Computed values

Q: What does HSE give for Mg2In2S5 (P-3m1)?
A: The calculated band gap Eg is 2.2 eV.

Task: estimate the r²SCAN result for Ca3Hg (Pnma).
Answer: average energy of a set of vacancies 1.13 eV

Q: What does r²SCAN give for In5Bi (P-1) (non-spin-polarized)?
A: The volume per atom is 28 Å3/atom.

Task: estimate the r2SCAN+rVV10 result for a (103)-oriented AgCuCdSnSe4 surface (I-4).
Answer: surface energy per unit area 0.6 J/m2

Task: estimate the r2SCAN+rVV10 result for ThW2Si2C (P4/mmm).
Answer: ρ 11.62 g/cm3, energy above the lowest-energy combination of other phases -29 meV per atom, E_coh per atom 7.20 eV/atom and D(EF) 0.39 per eV per atom

Q: What does r²SCAN give for trigonal Li2ZrF6?
A: The G is 41 GPa and the modulus of elasticity is 103 GPa.

Task: estimate the r²SCAN result for CsErZnTe3 (Cmcm).
Answer: E_f -1.3 eV/atom

Q: What does r²SCAN give for W3Al2GeSi3 (C2)?
A: The net spin moment is 0.0 μ_B/atom.

Q: What does r²SCAN give for MgPd4Au4 (I4/mmm)?
A: The ρ is 14.17 g/cm3, the energy above the lowest-energy combination of other phases is 9 meV per atom, the E_coh per atom is 3.84 eV/atom and the D(EF) is 0.32 per eV per atom.

Q: What does r2SCAN+rVV10 give for Ge4TeSe3 (Pmn21)?
A: The ρ is 5.62 g/cm3, the energy above the lowest-energy combination of other phases is 69 meV per atom and the E_coh per atom is 3.49 eV/atom.

Q: What does r²SCAN give for interstitial F in Co3Ni2 (R-3m)?
A: The binding energy of a single interstitial F atom is -0.81 eV, the volume change on inserting one F atom is 14.9 Å^3 and the difference in total cell magnetic moment (with minus without one interstitial F atom) is 0.86 μB.

Q: What does RPBE give for a (100)-oriented PtGeTe surface (P2_13) (remark: on (100), next to Pt)?
A: The dissociative adsorption barrier of gas-phase H2 (RPBE) is 0.68 eV, the ETS for H2 dissociation in RPBE is 0.68 eV and the RPBE dissociative adsorption energy of H2 (adjacent fragments) is 0.41 eV.

Task: estimate the r²SCAN result for RbNa8Ag4 (I4/mmm).
Answer: volume per atom 28 Å3/atom

Q: What does r2SCAN+rVV10 give for a (100)-oriented AlTi3N4 surface (Pm-3m)?
A: The surface energy per unit area is 1.7 J/m2.

Task: estimate the r2SCAN+rVV10 result for SrNi4As2 (P4_2/mnm).
Answer: area-weighted mean surface energy from the Wulff construction 1.239 J/m2, fraction of the Wulff shape covered by the predominant {hkl} family 56 %, flatness of the minimum-surface-energy crystal shape 1, elongation ratio of the Wulff shape 1.08, Wadell sphericity of the Wulff polyhedron 0.95 and E_form (5 nm NP) -0.312 eV/atom

Q: What does HSE give for Ca4As3 (Pbam)?
A: The calculated band gap Eg is 1.1 eV.

Task: estimate the r2SCAN+rVV10 result for Mg3WN4 (Pmn2_1).
Answer: E_f -1.1 eV/atom

Q: What does r2SCAN, initial state alone give for LiNbO3-type ZnSnO3 (R3c) (element: O)?
A: The average O 1s binding energy in the initial-state approximation is 526.87 eV and the largest initial-state O 1s core-level shift between any two sites is 0.00 eV.

Task: estimate the HSE result for GdTeI (Pmmn).
Answer: calculated band gap Eg 2.3 eV

Q: What does the study of a defect (r2SCAN, against HSE06's band edges) give for an O interstitial in MgB7 (Imma)?
A: The defect formation energy (DFE) with EF at the center of the band gap, under defect-favoring growth conditions is 0.94 eV and the interstitial formation energy at mid-gap (elemental reference) is -4.05 eV.

Q: What does r2SCAN+rVV10 give for triclinic BiNbO4?
A: The calculated band gap Eg is 3.0 eV.
As measured, it has an optical gap of 3.36 eV (at an unstated temperature, by diffuse reflectance, on a polycrystal).

Q: What does r²SCAN give for KNaLaTaO5 (P4/nmm)?
A: The E_f is -3.0 eV/atom.

Task: estimate the DFT-LDA result for MgZrN2 (I4_1/amd).
Answer: G 146 GPa and modulus of elasticity 355 GPa

Task: estimate the r2SCAN+rVV10 result for Bi7TcSb24Se48 (P1).
Answer: volume per atom 28 Å3/atom

Task: estimate the GW (G0W0 from r2SCAN) result for SrPH (R3m) (start: r²SCAN).
Answer: calculated band gap Eg 2.1 eV

Q: What does r²SCAN give for a neutral missing O atom in Y6NbO12 (R-3) (oxygen-rich environment)?
A: The defect formation enthalpy ΔHf is 0.0 eV.

Q: What does r²SCAN give for AgTi8O12(SO4)7 (P1)?
A: The maximum local magnetic moment is 0.84 μB and the magnetisation μ0M is 0.00 T.

Q: What does r²SCAN give for Y4In2O (I4/mmm)?
A: The G is 44 GPa and the modulus of elasticity is 110 GPa.

Q: What does r2SCAN+rVV10 give for YInSe3 (Pnma)?
A: The E_f is -1.3 eV/atom.

Task: estimate the PBEsol, with HSE06's band energies result for CdAlAsSe (R3m) (carriers: holes).
Answer: acoustic-phonon contribution to the hole resistivity, to the nearest 5% 5 % and HSE06 valence-band density-of-states mass 0.45 m_0

Task: estimate the r2SCAN+rVV10 result for NiIn24As7Se48 (P1) (remark: the magnetic order is undecided).
Answer: maximum local magnetic moment 0.82 μB, magnetisation μ0M 0.01 T and lowest energy among non-FM spin configurations, referenced to FM 0.0 meV per magnetic atom

Task: estimate the r²SCAN result for a neutral Ni vacancy in Fe4Ni5Zn (Pmmm) (Ni-rich).
Answer: defect formation enthalpy ΔHf 1.6 eV